DFT results

LaCu2Ga3 in P6/mmm, +1.6% biaxial strain in the (10-10) plane
functional: r2SCAN+SOC
average volume per atom: 18 Å^3/atom

Li2Nb2Se3Te in P3m1
functional: MACE-MPA-0 (machine-learned potential)
average volume per atom: 19 Å^3/atom

Ag2ZnPbS4 in I-4, no. 82
functional: HISS
average volume per atom: 24 Å^3/atom

Mg2Hg2Se3Te in P3m1, no. 156
functional: SevenNet-l3i5 (machine-learned potential)
average volume per atom: 31 Å^3/atom

Nb3CrC4 in Pm-3m
functional: MS1
average volume per atom: 11 Å^3/atom

WRh3 in P6_3/mmc, no. 194
functional: r²SCAN
average volume per atom: 14 Å^3/atom
expt.: volume 14.00 Å³/atom (diffraction)

ZrPt8 in I4/mmm, no. 139
functional: GFN1-xTB (tight binding)
average volume per atom: 18 Å^3/atom

MnPd5 in P-62m
functional: LDA
remark: not the ground state
average volume per atom: 14 Å^3/atom